Computed values

With GGA-PBEsol, we obtain for Sr2RhZn (Amm2) a volume of 27.1 Å³/atom.

Calculations on the hafnium platinum sulfide Hf$_2$PtS$_6$ (P$\bar{3}$m1) with HSE06+D3 (remark: without LO-TO splitting) yield a highest zone-center phonon of 352 cm-1.

Calculations on LiAl2NbO6 (R3) with GGA-PBEsol yield an elastic constant C13 of 77.90 GPa, an elastic constant C33 of 272.0 GPa, an elastic constant C44 of 72.90 GPa, a Poisson's ratio (Hill average) of 0.283, a longitudinal speed of sound in a polycrystal of 7.958 km/s and a transverse speed of sound in a polycrystal of 4.381 km/s.

With BEEF-vdW, we obtain for ScAuTe2 (R-3m) a formation energy of -0.72 eV/atom.

Calculations on intermetallic Pd$_7$Cu (Fm$\bar{3}$m) with r²SCAN yield a resistivity at 300 K of 9.6 μΩ cm.

Calculations on intermetallic LaYBi$_2$ (R$\bar{3}$m) (-0.5% isotropic strain within the (10$\bar{1}$0) plane) with r²SCAN yield a computed band gap of 0.00 eV.

Calculations on LiCuGa2Se2S2 (C2) with r²SCAN (remark: without LO-TO splitting) yield a highest zone-center phonon of 398 cm-1.

Calculations on cubic pyrochlore calcium pyrotantalate (7.5 GPa) with GAM yield a computed band gap of 2.30 eV.

With HSE, we obtain for Ga2SbB2P5 (Cm) a computed band gap of 0.94 eV.

Calculations on Cs2Na3AgF6 (C2) with GGA-PBEsol yield a static dielectric constant of 7.8.

Calculations on Bi2Se3 (P21/m) with WC yield a computed smallest direct gap of 0.862 eV. Measurements on Bi2Se3 (rhombohedral tetradymite, R-3m) find a band gap of 0.22 eV (10 K, luminescence).

Calculations on intermetallic La$_3$Pt$_6$CuAu$_2$ (C2/m) with BEEF-vdW (remark: doubtful: it includes the strain energy of another functional's geometry) yield an energy of mixing from LaPt2Au and LaPt2Cu in the P4/mmm structure of 2.663 meV/atom.